1. GeO, nanosheet: DFT (PBEsol) calculated direct gap E$_{g}$,dir 2.130 eV
2. IrPtNi$_{2}$Al$_{4}$ (space group R$\bar{3}$m, no. 166): PET-OMat-S (machine-learned potential) volume 13.3 Å³/atom
3. In5GaSe6 (space group Cm), -1% biaxial strain in the (001) plane: HSE06+D3 volume 28.9 Å³/atom
4. HfTiSn$_{2}$S$_{8}$ (space group P3m1, no. 156): rev-vdW-DF2 E$_{form}$ -1.03 eV atom⁻¹
5. NaGaS$_{2}$ (space group I$\bar{4}$2d, no. 122): TASK calculated band gap 4.62 eV
6. Li$_{2}$BaCrO$_{4}$ (space group I$\bar{4}$2m, no. 121), ↑↑↓↓: r²SCAN+SOC max. atomic spin moment m$_{s}$ 1.815 μB, maximum on-site orbital magnetic moment (absolute value) 0.028 μB, total energy with respect to the solution started from parallel spins -0.294 meV per Cr atom
7. Ru$_{3}$Ni (space group Pmm2, no. 25), under biaxial strain of +0.75% in the (001) plane: r2SCAN meta-GGA longest Ni bond length in the first coordination shell 2.715 Å, lattice strain perpendicular to the (001) planes -0.574 %
8. InAl$_{3}$Te$_{4}$ (space group P6$_{3}$mc, no. 186): r²SCAN+D3(BJ) m$_{h}$* (harmonic average over directions) 0.354 mₑ, median ħω of optical transitions 4.525 eV
9. TaW$_{3}$Ni$_{2}$ (space group Cmmm, no. 65): MACE-MPA-0 (machine-learned potential) volume 14.6 Å³/atom
10. cubic Heusler Mn$_{3}$Ge (space group Fm$\bar{3}$m, no. 225): DFT-LDA E$_{form}$ -0.09 eV atom⁻¹
11. ScB$_{2}$N$_{3}$ (space group P6$_{3}$/m, no. 176): GW (G0W0 from r²SCAN) calculated direct gap E$_{g}$,dir 3.242 eV
12. YSc$_{2}$InN (space group P4/mmm, no. 123): MACE-MPA-0 (machine-learned potential) E$_{form}$ -1.09 eV atom⁻¹
13. Ti$_{3}$TaNb$_{2}$GeSi$_{2}$ (space group Amm2, no. 38): DFT (PBEsol) calculated band gap 0.00 eV
14. Cu$_{3}$AsS$_{4}$ (space group P$\bar{4}$3m, no. 215), uniaxial strain ε = +3% along [001]: r2SCAN meta-GGA volume 18.3 Å³/atom [experimental value: unstrained Cu3AsS4 (Pmn21): volume = 18.27 Å³/atom (diffraction)]
15. Cr$_{3}$Mo$_{3}$Si$_{2}$ (space group R$\bar{3}$, no. 148), +2% [1$\bar{1}$00] uniaxial strain, lateral dimensions fixed: r2SCAN meta-GGA avg. NN distance r$_{NN}$ 2.376 Å, shortest bond length from Mo to its first coordination sphere 2.381 Å, longest Mo bond length in the first coordination shell 2.969 Å
16. TiCl$_{2}$ (space group Fmm2, no. 42): r²SCANh+SOC calculated band gap 1.31 eV